Band gap, by material and method

### NbRuSi (Ima2)
| source | value | notes |
|---|---|---|
| r2SCAN meta-GGA | 0.00 eV | calculated |
| DFT (PBE) | 0.00 eV | calculated |
| experiment | 0 eV | TiFeSi type, oI36, a metal, no gap |

### Cu3PSeS3 (Pmn21)
| source | value | notes |
|---|---|---|
| an optimally tuned hybrid with spin-orbit coupling | 1.97 eV | calculated |
| DD-r²SCANH with spin-orbit coupling | 1.78 eV | calculated |
| HSE06 hybrid DFT | 1.89 eV | calculated |
| r²SCAN+rVV10 | 1.12 eV | calculated |
| experiment | 2.06 eV | photoelectrochemical analysis |

### bcc Na
| source | value | notes |
|---|---|---|
| DFT-LDA | 0.00 eV | calculated |
| r2SCAN meta-GGA | 0.00 eV | calculated |
| DFT (PBE) | 0.00 eV | calculated |
| AM05 | 0.00 eV | calculated |
| r²SCAN+SOC | 0.00 eV | calculated |
| experiment | 0 eV | bcc, a metal, no gap |

### MnP-type PtGe
| source | value | notes |
|---|---|---|
| r2SCAN meta-GGA | 0.00 eV | calculated |
| DFT-LDA | 0.00 eV | calculated |
| SCAN | 0.00 eV | calculated |
| DFT (PBE) | 0.00 eV | calculated |
| HSE06 hybrid DFT | 0.00 eV | calculated |
| experiment | 0 eV | B31, a metal, no gap |

### hcp Y (P63/mmc)
| source | value | notes |
|---|---|---|
| DFT (PBE) | 0.00 eV | calculated |
| HSE06 hybrid DFT | 0.00 eV | calculated |
| DFT-LDA | 0.00 eV | calculated |
| rSCAN | 0.00 eV | calculated |
| PW91 | 0.00 eV | calculated |
| experiment | 0 eV | α, a metal, no gap |

### Y4AlSiO8N (P21/c)
| source | value | notes |
|---|---|---|
| r2SCAN meta-GGA | 4.33 eV | calculated |
| DFT (PBEsol) | 3.78 eV | calculated |
| HSE06 hybrid DFT | 5.24 eV | calculated |
| AK13 | 5.52 eV | calculated |
| DFT-LDA | 3.69 eV | calculated |
| experiment | 4.56 eV | powder, 295 K, diffuse reflectance |

### alpha-Hg3S2Cl2 (I213)
| source | value | notes |
|---|---|---|
| GW (G₀W₀@HSE06) | 3.90 eV | calculated |
| HSE06+D3 | 3.11 eV | calculated |
| r²SCAN+rVV10 | 2.43 eV | calculated |
| DD-RSH-CAM with spin-orbit coupling | 3.91 eV | calculated |
| HSE06 hybrid DFT | 3.15 eV | calculated |
| experiment | 2.56 eV | indirect |
| experiment | 3.2 eV | optical gap |

### LaCrGe3 (P63/mmc)
| source | value | notes |
|---|---|---|
| r2SCAN meta-GGA | 0.00 eV | calculated |
| revPBE | 0.00 eV | calculated |
| DFT-LDA | 0.00 eV | calculated |
| DFT (PBEsol) | 0.00 eV | calculated |
| DFT (PBE) | 0.00 eV | calculated |
| experiment | 0 eV | hexagonal, metallic, no gap |

### BaZnOS (Cmcm)
| source | value | notes |
|---|---|---|
| PBE0 | 4.12 eV | calculated |
| DD-r²SCANH with spin-orbit coupling | 4.05 eV | calculated |
| HSE06 hybrid DFT | 3.41 eV | calculated |
| DFT-LDA | 2.05 eV | calculated |
| PBE+D3 | 2.31 eV | calculated |
| experiment | 3.9 eV | optical gap, give or take 0.3, at an unstated temperature, by diffuse-reflectance spectroscopy |

### α-GaPO4 (P3121)
| source | value | notes |
|---|---|---|
| HSE06 hybrid DFT | 6.68 eV | calculated |
| GW (G₀W₀@r²SCAN) | 8.31 eV | calculated |
| DFT-LDA | 4.27 eV | calculated |
| DFT (PBE) | 4.41 eV | calculated |
| r2SCAN meta-GGA | 5.41 eV | calculated |
| experiment | 7.1 eV | - |

### Ruddlesden–Popper Li2La2Ti3O10
| source | value | notes |
|---|---|---|
| PBEsol+U | 2.65 eV | calculated |
| DFT (PBEsol) | 2.09 eV | calculated |
| r2SCAN meta-GGA | 2.57 eV | calculated |
| HSE06 hybrid DFT | 3.63 eV | calculated |
| DFT (PBE) | 2.13 eV | calculated |
| experiment | 3.64 eV | powder |

### cubic perovskite LiBaF3
| source | value | notes |
|---|---|---|
| GW (G₀W₀@PBE) | 9.88 eV | calculated |
| DFT (PBEsol) | 6.61 eV | calculated |
| r2SCAN meta-GGA | 7.40 eV | calculated |
| PBE0 | 9.50 eV | calculated |
| DFT (PBE) | 6.67 eV | calculated |
| experiment | 10.08 eV | optical gap, single crystal, VUV absorption edge |
| experiment | 9.8 eV | - |

### K3Ta3O6(BO3)2 (P-62m)
| source | value | notes |
|---|---|---|
| r2SCAN meta-GGA | 3.25 eV | calculated |
| DFT (PBEsol) | 2.68 eV | calculated |
| HSE06 hybrid DFT | 4.23 eV | calculated |
| DFT (PBE) | 2.73 eV | calculated |
| mBJ | 4.11 eV | calculated |
| experiment | 4.0 eV | powder, polymerisable complex gel synthesis |
| experiment | 4.2 eV | powder |

### w-InN
| source | value | notes |
|---|---|---|
| DFT (PBE) | 0.00 eV | calculated |
| r2SCAN meta-GGA | 0.07 eV | calculated |
| DFT-LDA | 0.00 eV | calculated |
| HSE06 hybrid DFT | 0.69 eV | calculated |
| PBE0 | 1.35 eV | calculated |
| experiment | 0.68 eV | 300 K, direct |
| experiment | 0.69 eV | wurtzite, 0 K |
| experiment | 0.72 eV | - |

### chalcopyrite ZnGeAs2 (I-42d)
| source | value | notes |
|---|---|---|
| DFT (PBE) | 0.00 eV | calculated |
| GW (G₀W₀@r²SCAN) | 1.11 eV | calculated |
| DFT (PBEsol) | 0.15 eV | calculated |
| mBJ | 1.06 eV | calculated |
| HSE06 hybrid DFT | 1.04 eV | calculated |
| experiment | 1.15 eV | chalcopyrite, 300 K |

### Ga4O3(BO3)2 (C2/m)
| source | value | notes |
|---|---|---|
| r2SCAN meta-GGA | 4.12 eV | calculated |
| HSE06 hybrid DFT | 5.32 eV | calculated |
| experiment | 4.46 eV | powder, sol-gel synthesis |